| crystal | symmetry | case | experimental value | method | remark | result |
|---|---|---|---|---|---|---|
| TiSnPt10P2 | I4/mmm | - | - | PET-MAD-S 1.6 (machine-learned potential) | - | shear modulus (Hill average) 57.98 GPa; Young's modulus (Hill average) 158.2 GPa; elastic constant C11 302.2 GPa; elastic constant C12 130.8 GPa; elastic constant C13 145.2 GPa; elastic constant C33 297.7 GPa |
| MoW$_5$Ta | Fmm2 | - | - | MACE-MPA-0 (machine-learned potential) | - | shear modulus (Hill average) 132.4 GPa; Young's modulus (Hill average) 351.9 GPa; Poisson's ratio (Hill average) 0.329; longitudinal speed of sound in a polycrystal 5.466 km/s; transverse speed of sound in a polycrystal 2.757 km/s; elastic Debye temperature 363.0 K |
| Rb$_2$SiH$_5$F | I4mm | - | - | PBEsol | - | shear modulus (Hill average) 9.95 GPa; Young's modulus (Hill average) 25.42 GPa; elastic constant C11 36.30 GPa; elastic constant C12 12.73 GPa; elastic constant C13 11.69 GPa |
| NbTiN | P4/nmm | - | - | PET-OMat-S (machine-learned potential) | - | shear modulus (Hill average) 100.1 GPa; Young's modulus (Hill average) 259.9 GPa; elastic constant C11 361.4 GPa; elastic constant C12 126.6 GPa; elastic constant C13 151.0 GPa; elastic constant C33 347.1 GPa |
| Mn$_5$WSc$_4$ | P4/mmm | - | - | r2SCAN | doubtful: the cells may be in different spin or electronic states, so their differences needn't come from the stated change | shear modulus (Hill average) 41.78 GPa; Young's modulus (Hill average) 103.8 GPa; elastic constant C11 117.6 GPa; elastic constant C12 21.70 GPa; elastic constant C13 57.19 GPa; elastic constant C33 101.4 GPa |
| Al$_5$Pt$_2$Co$_2$Rh | P4/mmm | - | - | MACE-MPA-0 (machine-learned potential) | - | shear modulus (Hill average) 73.16 GPa; Young's modulus (Hill average) 195.7 GPa; elastic constant C11 281.2 GPa; elastic constant C12 145.8 GPa; elastic constant C13 175.4 GPa; elastic constant C33 251.7 GPa |
| Al5PAs4 | Imm2 | - | - | MACE-MPA-0 (machine-learned potential) | - | shear modulus (Hill average) 37.25 GPa; Young's modulus (Hill average) 97.82 GPa; Poisson's ratio (Hill average) 0.313; Vickers hardness (empirical estimate) 5.625 GPa; longitudinal speed of sound in a polycrystal 6.353 km/s; transverse speed of sound in a polycrystal 3.315 km/s |
| KTaO3 | Pm-3m | started as P4mm | shear modulus = 124 GPa, Young's modulus = 316 GPa, C11 = 431 GPa (cubic, single crystal, 298 K), C12 = 102.7 GPa (cubic perovskite, single crystal, Brillouin scattering), C44 = 99 GPa (cubic perovskite, single crystal, Brillouin scattering) | SevenNet-0+D3(BJ) (machine-learned potential) | - | shear modulus (Hill average) 116.2 GPa; Young's modulus (Hill average) 289.8 GPa; elastic constant C11 418.5 GPa; elastic constant C12 76.82 GPa; elastic constant C44 89.43 GPa; energy relative to the Pm-3m structure 0.00 meV/atom |
| AlCd$_7$ | Fm$\bar{3}$m | - | - | PBEsol+D3(BJ)-ATM | - | shear modulus (Hill average) 24.26 GPa; Young's modulus (Hill average) 65.50 GPa; elastic constant C11 126.8 GPa; elastic constant C12 45.57 GPa; elastic constant C44 16.96 GPa; Poisson's ratio (Hill average) 0.350 |
| Rh$_3$Pt$_{12}$Co | P4/mmm | - | - | MACE-MPA-0 (machine-learned potential) | - | shear modulus (Hill average) 78.62 GPa; Young's modulus (Hill average) 213.4 GPa; elastic constant C11 321.9 GPa; elastic constant C12 215.7 GPa; elastic constant C13 211.7 GPa; elastic constant C33 322.0 GPa |
| InPd$_4$Co | Cmmm | at the lattice parameters of AuPd$_4$In | - | PET-OMat-S (machine-learned potential) | - | shear modulus (Hill average) 32.41 GPa; Young's modulus (Hill average) 87.68 GPa; Poisson's ratio (Hill average) 0.353; longitudinal speed of sound in a polycrystal 3.764 km/s; transverse speed of sound in a polycrystal 1.796 km/s; elastic Debye temperature 236.2 K |
| C48H20I4 | P-1 | - | - | rVV10 | - | shear modulus (Hill average) 4.74 GPa; Young's modulus (Hill average) 12.62 GPa; Poisson's ratio (Hill average) 0.331 |
| SbGa$_4$NAs$_4$ | R3m | - | - | PET-MAD-S 1.6 (machine-learned potential) | - | shear modulus (Hill average) 31.59 GPa; Young's modulus (Hill average) 81.83 GPa; elastic constant C11 117.1 GPa; elastic constant C12 60.76 GPa; elastic constant C13 32.56 GPa; elastic constant C33 116.4 GPa |
| Zr4Si2CN | P-3m1 | on the lattice of Ti4Si2CN | - | MACE-MPA-0 (machine-learned potential) | - | shear modulus (Hill average) 106.0 GPa; Young's modulus (Hill average) 292.6 GPa; elastic constant C11 463.4 GPa; elastic constant C12 342.5 GPa; elastic constant C13 376.4 GPa; elastic constant C33 578.5 GPa |
| CoCuNi$_6$ | P4/mmm | - | - | MACE-MPA-0 (machine-learned potential) | - | shear modulus (Hill average) 95.70 GPa; Young's modulus (Hill average) 248.1 GPa; elastic constant C11 354.7 GPa; elastic constant C12 91.66 GPa; elastic constant C13 164.3 GPa; elastic constant C33 276.9 GPa |
| SnZnAg$_2$Se$_2$Te$_2$ | C2 | - | - | PET-OMat-S (machine-learned potential) | - | shear modulus (Hill average) 14.36 GPa; Young's modulus (Hill average) 38.60 GPa; Poisson's ratio (Hill average) 0.344; longitudinal speed of sound in a polycrystal 3.281 km/s; transverse speed of sound in a polycrystal 1.600 km/s; elastic Debye temperature 172.1 K |
| Cu$_2$Ni$_3$Ag | P$\bar{3}$m1 | at the lattice parameters of CoNi$_3$Cu$_2$ | - | PET-OMat-S (machine-learned potential) | - | shear modulus (Hill average) 87.01 GPa; Young's modulus (Hill average) 234.3 GPa; elastic constant C11 414.9 GPa; elastic constant C12 191.8 GPa; elastic constant C13 165.0 GPa; elastic constant C33 418.9 GPa |
| Rh$_6$MnTa | P4/mmm | - | - | MACE-MPA-0 (machine-learned potential) | - | shear modulus (Hill average) 127.7 GPa; Young's modulus (Hill average) 325.4 GPa; elastic constant C11 427.4 GPa; elastic constant C12 110.8 GPa; elastic constant C13 179.9 GPa; elastic constant C33 369.7 GPa |
| L10 RhV | - | - | - | MACE-MPA-0 (machine-learned potential) | - | shear modulus (Hill average) 89.54 GPa; Young's modulus (Hill average) 236.0 GPa; elastic constant C11 381.5 GPa; elastic constant C12 82.18 GPa; elastic constant C13 166.9 GPa; elastic constant C33 355.1 GPa |
| AlNi$_6$Mg$_5$ | Immm | - | - | MACE-MPA-0 (machine-learned potential) | - | shear modulus (Hill average) 40.05 GPa; Young's modulus (Hill average) 105.1 GPa; Poisson's ratio (Hill average) 0.312; longitudinal speed of sound in a polycrystal 5.394 km/s; transverse speed of sound in a polycrystal 2.820 km/s; elastic Debye temperature 392.0 K |
| Mn$_3$Nb$_2$Zr | I4/mmm | - | - | MACE-MPA-0 (machine-learned potential) | - | shear modulus (Hill average) 72.65 GPa; Young's modulus (Hill average) 193.2 GPa; elastic constant C11 280.3 GPa; elastic constant C12 169.8 GPa; elastic constant C13 117.9 GPa; elastic constant C33 332.1 GPa |
| In$_2$Mn | P4/mmm | - | - | PET-OMat-S (machine-learned potential) | - | shear modulus (Hill average) 50.27 GPa; Young's modulus (Hill average) 134.1 GPa; elastic constant C11 199.3 GPa; elastic constant C12 65.14 GPa; elastic constant C13 103.2 GPa; elastic constant C33 323.9 GPa |
| Ir$_6$CrZr | P4/mmm | - | - | PBEsol | - | shear modulus (Hill average) 193.5 GPa; Young's modulus (Hill average) 482.8 GPa; elastic constant C11 578.9 GPa; elastic constant C12 137.2 GPa; elastic constant C13 233.3 GPa; elastic constant C33 505.4 GPa |
| Ni$_2$PtCoSi$_4$ | Pm | - | - | PET-OMat-S (machine-learned potential) | - | shear modulus (Hill average) 76.70 GPa; Young's modulus (Hill average) 200.8 GPa; Poisson's ratio (Hill average) 0.309; longitudinal speed of sound in a polycrystal 5.956 km/s; transverse speed of sound in a polycrystal 3.133 km/s; elastic Debye temperature 445.3 K |
| RhCrNb$_2$ | P4/mmm | - | - | PET-OMat-S (machine-learned potential) | - | shear modulus (Hill average) 51.62 GPa; Young's modulus (Hill average) 142.9 GPa; elastic constant C11 279.9 GPa; elastic constant C12 163.3 GPa; elastic constant C13 174.2 GPa; elastic constant C33 271.1 GPa |
| WLiNaO$_4$ | I$\bar{4}$ | - | - | PET-OMat-S (machine-learned potential) | - | shear modulus (Hill average) 9.52 GPa; Young's modulus (Hill average) 25.65 GPa; elastic constant C11 37.52 GPa; elastic constant C12 21.09 GPa; elastic constant C13 24.87 GPa; elastic constant C33 34.31 GPa |
| BiZnCaSb | I4/mmm | at the lattice parameters of SrZnBiSb | - | r2SCAN | - | shear modulus (Hill average) 14.78 GPa; Young's modulus (Hill average) 38.12 GPa; elastic constant C11 70.21 GPa; elastic constant C12 33.12 GPa; elastic constant C13 10.09 GPa; elastic constant C33 42.00 GPa |
| CrNiSb$_2$ | P6$_3$/mmc | at the lattice parameters of NiWSb$_2$ | - | MACE-MPA-0 (machine-learned potential) | - | shear modulus (Hill average) 24.39 GPa; Young's modulus (Hill average) 64.43 GPa; elastic constant C11 81.36 GPa; elastic constant C12 37.98 GPa; elastic constant C13 57.53 GPa; elastic constant C33 75.77 GPa |
| Zn$_2$TlRbSb$_2$ | P$\bar{3}$m1 | - | - | r2SCAN | - | shear modulus (Hill average) 19.52 GPa; Young's modulus (Hill average) 48.38 GPa; elastic constant C11 83.63 GPa; elastic constant C12 29.44 GPa; elastic constant C13 13.19 GPa |
| In$_3$BAs$_2$Sb$_2$ | Pmm2 | - | - | PET-MAD-S 1.6 (machine-learned potential) | - | shear modulus (Hill average) 25.07 GPa; Young's modulus (Hill average) 65.56 GPa; Poisson's ratio (Hill average) 0.307; Vickers hardness (empirical estimate) 3.786 GPa; longitudinal speed of sound in a polycrystal 3.963 km/s; transverse speed of sound in a polycrystal 2.090 km/s |
| C9H6FNO3Te | P-1 | - | - | rVV10 | - | shear modulus (Hill average) 6.57 GPa; Young's modulus (Hill average) 17.29 GPa; Poisson's ratio (Hill average) 0.316 |
| Co$_4$TaTi$_3$Si$_4$ | Pmm2 | - | - | MACE-MPA-0 (machine-learned potential) | - | shear modulus (Hill average) 62.36 GPa; Young's modulus (Hill average) 168.1 GPa; Poisson's ratio (Hill average) 0.348; longitudinal speed of sound in a polycrystal 6.087 km/s; transverse speed of sound in a polycrystal 2.942 km/s; elastic Debye temperature 419.6 K |